Calculated properties

compound	space group	case	method	remark	result	observed
B2 NbRu	Pm-3m	on the lattice of HfRu	r²SCAN	-	density of electronic states g(E) within roughly 0.2 eV on either side of the Fermi level 1.557 states/eV per atom; average electron speed at the Fermi level 3.222 10⁵ m/s	-
SrNiSnH	P4/nmm	+2.4% biaxial strain in the (100) plane, other dimensions held	LDA	-	density of electronic states g(E) within roughly 0.2 eV on either side of the Fermi level 0.352 states/eV per atom; total energy per atom referenced to zero strain 7.130 meV per atom; average of the two in-plane principal stresses (tension taken as positive) 2.619 GPa	-
Mn4InAlB4	Cmmm	+0.75% shear strain between [001] and [100]	GGA-PBEsol	-	density of electronic states g(E) within roughly 0.2 eV on either side of the Fermi level 0.692 states/eV per atom; spin polarization ratio near the Fermi energy 13.43 %; largest on-site spin moment 0.276 μB; total energy per atom referenced to zero strain 0.277 meV per atom; σ_shear 1.233 GPa	-
InCu3O2	R-3m	at 5 GPa	GGA-PBE	-	density of electronic states g(E) within roughly 0.2 eV on either side of the Fermi level 0.109 states/eV per atom	-
ordered Sn2.5Ge1.5Pb	Cm	-	revTPSS	-	density of electronic states g(E) within roughly 0.2 eV on either side of the Fermi level 0.115 states/eV per atom	-
TaMoO4	-	two-dimensional (2D) nanosheet, -1.5% biaxial strain in its plane	r²SCAN	-	density of electronic states g(E) within roughly 0.2 eV on either side of the Fermi level 0.303 states/eV per atom	-
AgPd2AuIn2	P3m1	+0.8% biaxial strain in the (11-20) plane	GGA-PBE	-	density of electronic states g(E) within roughly 0.2 eV on either side of the Fermi level 0.375 states/eV per atom	-
Ru4Ir	P-3m1	-	r²SCAN+rVV10	-	density of electronic states g(E) within roughly 0.2 eV on either side of the Fermi level 0.771 states/eV per atom	-
HfVN2	Pmmn	-	r²SCAN	-	density of electronic states g(E) within roughly 0.2 eV on either side of the Fermi level 0.437 states/eV per atom; isotropic shear modulus μ (Hill approximation) 157.5 GPa; Young's modulus E in the Hill approximation 400.4 GPa; ν_VRH 0.271; polycrystalline longitudinal sound velocity 6.878 km/s; isotropic aggregate VS 3.853 km/s	-
ordered Hf0.4Ti0.6N	R-3m	+2% biaxial strain in the (0001) plane, other dimensions held	RPBE	-	density of electronic states g(E) within roughly 0.2 eV on either side of the Fermi level 0.410 states/eV per atom	-
titanium	Im-3m	-	LDA	-	density of electronic states g(E) within roughly 0.2 eV on either side of the Fermi level 2.147 states/eV per atom; average electron speed at the Fermi level 3.134 10⁵ m/s	-
W5Co3Pt2	P4/mmm	+1.5% shear strain between [001] and [100]	LDA	-	density of electronic states g(E) within roughly 0.2 eV on either side of the Fermi level 0.622 states/eV per atom; total energy per atom referenced to zero strain 1.964 meV per atom; σ_shear 3.082 GPa	-
CoNiAl2	P2_1	at 9 GPa	r²SCAN+rVV10	-	density of electronic states g(E) within roughly 0.2 eV on either side of the Fermi level 0.704 states/eV per atom	-
awaruite (Ni3Fe)	-	-	LAK	-	density of electronic states g(E) within roughly 0.2 eV on either side of the Fermi level 0.496 states/eV per atom; spin polarization ratio near the Fermi energy -55.53 %; largest on-site spin moment 3.306 μB	ordered moment 2.99 μB (Cu3Au type, for Fe, ordered state)
CuCdGe2O6	R3	-	GGA-PBE	-	density of electronic states g(E) within roughly 0.2 eV on either side of the Fermi level 0.355 states/eV per atom; spin polarization ratio near the Fermi energy -99.88 %; largest on-site spin moment 0.607 μB	-
hcp copper	-	-	WC	-	density of electronic states g(E) within roughly 0.2 eV on either side of the Fermi level 0.337 states/eV per atom; average electron speed at the Fermi level 9.459 10⁵ m/s	-
TiMoN2	P-6m2	on the lattice of ZrMoN2	GGA-PBEsol	-	density of electronic states g(E) within roughly 0.2 eV on either side of the Fermi level 0.273 states/eV per atom; average electron speed at the Fermi level 1.937 10⁵ m/s	-
Cr2AlAs	P2_1	-	rSCAN	-	density of electronic states g(E) within roughly 0.2 eV on either side of the Fermi level 0.800 states/eV per atom; spin polarization ratio near the Fermi energy 16.32 %; largest on-site spin moment 1.962 μB	-
Pt2CoNiSi4	Pm	on the lattice of Pt2PdNiSi4	r²SCAN	-	density of electronic states g(E) within roughly 0.2 eV on either side of the Fermi level 0.284 states/eV per atom	-
NdAlGe	I4_1md	+2.4% biaxial strain in the (001) plane	LDA	-	density of electronic states g(E) within roughly 0.2 eV on either side of the Fermi level 4.156 states/eV per atom; spin polarization ratio near the Fermi energy 92.57 %; largest on-site spin moment 3.095 μB; total energy per atom referenced to zero strain 7.870 meV per atom; average of the two in-plane principal stresses (tension taken as positive) 2.506 GPa	unstrained NdAlGe (tetragonal LaPtSi type, I41md): ordered moment 3.03 μB (for Nd, 1.5 K, single crystal neutron diffraction)
CSi9	Imm2	-	GGA-PBE	-	density of electronic states g(E) within roughly 0.2 eV on either side of the Fermi level 0.035 states/eV per atom	-
NbSiC2	P63mc	-	r²SCAN	-	density of electronic states g(E) within roughly 0.2 eV on either side of the Fermi level 0.418 states/eV per atom	-
TaZrCN	P3m1	+2.4% uniaxial strain along [1-100]	GGA-PBE	-	density of electronic states g(E) within roughly 0.2 eV on either side of the Fermi level 0.738 states/eV per atom; average electron speed at the Fermi level 2.913 10⁵ m/s; total energy per atom referenced to zero strain 8.292 meV per atom; stress along the uniaxial loading direction (positive for tension) 9.407 GPa	-
delta-AuSn	P6_3/mmc	+3% biaxial strain in the (10-10) plane	LDA	-	density of electronic states g(E) within roughly 0.2 eV on either side of the Fermi level 0.347 states/eV per atom; average electron speed at the Fermi level 10.95 10⁵ m/s	-
ZrTi2N3	P-3m1	on the lattice of ZrV2N3	GGA-PBE	-	density of electronic states g(E) within roughly 0.2 eV on either side of the Fermi level 0.351 states/eV per atom	-
ZrWSSe3	P3m1	-	PBE+D3(BJ)	doubtful	density of electronic states g(E) within roughly 0.2 eV on either side of the Fermi level 0.185 states/eV per atom	-
MnFeAlAs	P2_1	-	LAK	-	density of electronic states g(E) within roughly 0.2 eV on either side of the Fermi level 0.458 states/eV per atom; spin polarization ratio near the Fermi energy -7.54 %; largest on-site spin moment 2.854 μB	-
Sr2LaTaAs4	C2/m	+1% uniaxial strain along [010], other dimensions held	GGA-PBE	-	density of electronic states g(E) within roughly 0.2 eV on either side of the Fermi level 0.207 states/eV per atom; total energy per atom referenced to zero strain 0.820 meV per atom; stress along the uniaxial loading direction (positive for tension) 1.038 GPa	-
ordered PdGe0.25Si0.75	Pm	+2.4% biaxial strain in the (001) plane	GGA-PBEsol	-	density of electronic states g(E) within roughly 0.2 eV on either side of the Fermi level 0.232 states/eV per atom; total energy per atom referenced to zero strain 11.32 meV per atom; average of the two in-plane principal stresses (tension taken as positive) 4.951 GPa	-
In2LiGe	F-43m	-	GGA-PBEsol	doubtful	density of electronic states g(E) within roughly 0.2 eV on either side of the Fermi level 0.531 states/eV per atom; average electron speed at the Fermi level 7.624 10⁵ m/s	-
B2 TiRu	-	-	LDA (VWN)	-	density of electronic states g(E) within roughly 0.2 eV on either side of the Fermi level 0.273 states/eV per atom; average electron speed at the Fermi level 6.607 10⁵ m/s	-
Pd6SiGe2	P3	-	LDA	-	density of electronic states g(E) within roughly 0.2 eV on either side of the Fermi level 0.225 states/eV per atom	-